Computed values

Sn9Si in R3m, no. 160, aluminum on the tin site (Al_{Sn}) (site 1 of 9), doped with 3.7% aluminum
functional: PBEsol
lattice constant a: 4.519 Å
lattice constant c: 55.75 Å
mean distance from the doped site to its 4 nearest neighbours: 2.620 Å
change in volume per atom: -1.285 %

MgCd2Zn2S5 in R3m, no. 160, selenium on the sulfur site (Se_{S}) (site 2 of 5), substituted fraction x = 1/20
functional: r2SCAN
lattice constant a: 3.984 Å
lattice constant c: 49.35 Å
mean distance from the doped site to its 4 nearest neighbours: 2.495 Å
change in volume per atom: 0.733 %

Mo2Cr in I4/mmm, no. 139
functional: PBE
lattice constant a: 3.070 Å
lattice constant c: 9.194 Å
density: 9.351 g/cm³
mean distance to the nearest neighbour: 2.635 Å
shortest distance between two atoms: 2.635 Å

In3GaSe3S in P3m1, no. 156
functional: PBE+D3(BJ)
lattice constant a: 3.923 Å
lattice constant c: 16.56 Å

Ga2AlN3 in P3m1, no. 156, carbon on the nitrogen site (C_{N}) (next to 3 Al and 1 Ga), substituted fraction x = 1/12
functional: PBE
lattice constant a: 3.192 Å
lattice constant c: 7.849 Å
mean distance from the doped site to its 4 nearest neighbours: 1.980 Å
change in volume per atom: 1.336 %

GeBi3SbTe7 in P3m1, Se substituting for Te (site 6 of 7), 1 in 21
functional: rev-vdW-DF2
lattice constant a: 4.358 Å
lattice constant c: 23.72 Å
mean distance from the doped site to its 3 nearest neighbours: 2.907 Å
change in volume per atom: -0.760 %

TiMoN2 in P-6m2, no. 187
functional: PBEsol
lattice constant a: 2.868 Å
lattice constant c: 5.348 Å

LiSrSb in Pnma, no. 62, silicon on the antimony site (Si_{Sb}), substituted fraction x = 1/8
functional: r2SCAN
lattice constant a: 8.000 Å
lattice constant b: 4.826 Å
lattice constant c: 8.438 Å
mean distance from the doped site to its 10 nearest neighbours: 3.182 Å
change in volume per atom: -1.659 %

zinc-blende gallium(III) arsenide
functional: r2SCAN
lattice constant a: 5.665 Å
density: 5.286 g/cm³
mean distance to the nearest neighbour: 2.453 Å
mean distance from Ga to its 4 nearest neighbours: 2.453 Å
lab value: a = 5.65 Å (zincblende, 298 K), density 5.3 g/cm³ (cubic, single crystal)

t-zirconium oxide
functional: PBEsol
lattice constant a: 3.585 Å
lattice constant c: 5.178 Å
lab value: a = 3.599, c = 5.159 Å (powder X-ray diffraction)

Hf3ZrS8 in C2/m, no. 12, bromine on the sulfur site (Br_{S}) (site 1 of 4), doped with 12.5% bromine
functional: PBE+D3(BJ)
lattice constant a: 24.26 Å
lattice constant b: 3.592 Å
lattice constant c: 6.239 Å
mean distance from the doped site to its 3 nearest neighbours: 2.757 Å
change in volume per atom: 1.370 %

theta-CuGa2 in P4/mmm, Al substituting for Ga, 6.25% Al
functional: PBEsol
lattice constant a: 2.801 Å
lattice constant c: 5.758 Å
mean distance from the doped site to its 9 nearest neighbours: 2.656 Å
change in volume per atom: 0.021 %

WSSe in P-6m2, no. 187, niobium on the tungsten site (Nb_{W}) (next to 6 S), substituted fraction x = 1/8
functional: PBE+D3(BJ)
lattice constant a: 3.240 Å
lattice constant c: 12.32 Å
mean distance from the doped site to its 6 nearest neighbours: 2.451 Å
change in volume per atom: 0.401 %

IrPdGe in P31m, no. 157, silicon on the germanium site (Si_{Ge}) (next to 3 Ir and 6 Pd), substituted fraction x = 1/9
functional: PBE
lattice constant a: 6.455 Å
lattice constant c: 3.830 Å
mean distance from the doped site to its 9 nearest neighbours: 2.556 Å
change in volume per atom: -0.619 %

PbFBr in P4/nmm
functional: PBEsol
lattice constant a: 4.145 Å
lattice constant c: 7.540 Å
lab value: a = 4.188, c = 7.605 Å (tetragonal)

Fe3Ni in Cmmm
functional: PBEsol
remark: doubtful
lattice constant a: 2.875 Å

aluminium sulphide (Al2S3) in R-3c, no. 167
functional: PBEsol
lattice constant a: 6.020 Å
lattice constant c: 16.30 Å

In2CS in P3m1, no. 156
functional: PBEsol
lattice constant a: 3.790 Å
lattice constant c: 6.619 Å
density: 5.521 g/cm³
mean distance to the nearest neighbour: 2.269 Å
shortest distance between two atoms: 2.150 Å

NiCuSi in F-43m, Au substituting for Cu, 1 in 8
functional: PBEsol
lattice constant a: 5.409 Å
mean distance from the doped site to its 4 nearest neighbours: 2.423 Å
change in volume per atom: 2.201 %

IrAl3 in Pm-3m, no. 221
functional: PBEsol
lattice constant a: 3.845 Å
density: 7.980 g/cm³
mean distance to the nearest neighbour: 2.719 Å
shortest distance between two atoms: 2.719 Å

ferroelectric lithium metatantalate, magnesium on the lithium site (Mg_{Li}), substituted fraction x = 1/8
functional: PBEsol
lattice constant a: 5.163 Å
lattice constant c: 13.83 Å
mean distance from the doped site to its 6 nearest neighbours: 2.117 Å
change in volume per atom: 1.108 %

MgZnTe2 in Pmn21
functional: PBE
lattice constant a: 4.470 Å
lattice constant b: 7.814 Å
lattice constant c: 7.320 Å

In3NPAs in P3m1, Sn substituting for In (next to 1 As and 3 P), 16.7% Sn
functional: r2SCAN
lattice constant a: 4.029 Å
lattice constant c: 19.92 Å
mean distance from the doped site to its 4 nearest neighbours: 2.605 Å
change in volume per atom: 1.681 %

MgCd3Zn2O6 in P3m1, no. 156
functional: r2SCAN
lattice constant a: 3.397 Å
lattice constant c: 16.89 Å